Calculated properties

formula, symmetry, system, method, mean atomic volume [Å³/atom], measured
monoclinic Ni2GeSi, P21/m, -, PET-OMAD-S (machine-learned potential), 12, -
tetragonal oxygen, P42/mnm, -, r²SCAN+rVV10, 16, -
InAl4PSb4, I-4, at 1.5 GPa, SevenNet-l3i5 (machine-learned potential), 28, -
orthorhombic TiCo6Si5, Cmmm, P = 6 GPa, DFT (PBEsol), 10, -
hexagonal Co2Al3, P63/mmc, P = 6 GPa, r2SCAN meta-GGA, 14, -
T′-lanthanum cuprate, -, (100)-plane biaxial strain: +1.6%, DFT (PBEsol), 14, unstrained La2CuO4 (Cmce): volume 13.58 Å³/atom (diffraction)
trigonal CuZnGaO3, P3m1, -, r²SCAN+D3(BJ), 10, -
orthorhombic V5CrMn6, Immm, -, r2SCAN meta-GGA, 12, -
Cd5SeTe4, I-4, -, MACE-MPA-0 (machine-learned potential), 35, -
cubic CaCu4In, F-43m, (110)-plane biaxial strain: +3%, DFT (PBEsol), 16, -
rhombohedral NbMo2Ni, R-3m, -, PET-OMat-S (machine-learned potential), 15, -
cubic perovskite potassium manganese chloride, -, -, MACE-MPA-0 (machine-learned potential), 26, -